Computed values

Au2AgIn2Sn in P-4m2, -2.25% biaxial strain in the (001) plane
functional: DFT-PBEsol
computed energy band gap: 0.00 eV

Cs2Na2Mg4AsP3 in I4mm
functional: DFT-PBEsol
computed energy band gap: 1.06 eV

rutile SnO2 in P42/mnm, +3% shear strain between [001] and [110]
functional: DFT-HSE06
computed energy band gap: 2.79 eV
observed: unstrained SnO2 (P42/mnm): band gap = 3.6 eV (300 K, optical)

SrCu4As2 in R-3m
functional: DFT-HSE06
computed energy band gap: 0.00 eV

In4SnGeS2 in I-4
functional: DFT-PBEsol
computed energy band gap: 0.00 eV

B5N4P in Imm2
functional: DFT-HSE06
computed energy band gap: 1.23 eV

CrWMo2Pt8 in I4/mmm
functional: DFT-HSE06
computed energy band gap: 0.00 eV

In4BAs5 in R3m
functional: DFT-HSE06
computed energy band gap: 0.00 eV

MgZnCd2STe3 in Pm
functional: GW (G0W0@r2SCAN)
computed energy band gap: 1.56 eV

Sn5SSe2Te2 in R3m
functional: DFT-r2SCAN
computed energy band gap: 0.27 eV

B5N2P2As in R3m
functional: DFT-r2SCAN
computed energy band gap: 0.31 eV

Sn5Ge2Si3 in Imm2, -1.6% biaxial strain in the (100) plane
functional: OFR2
computed energy band gap: 0.00 eV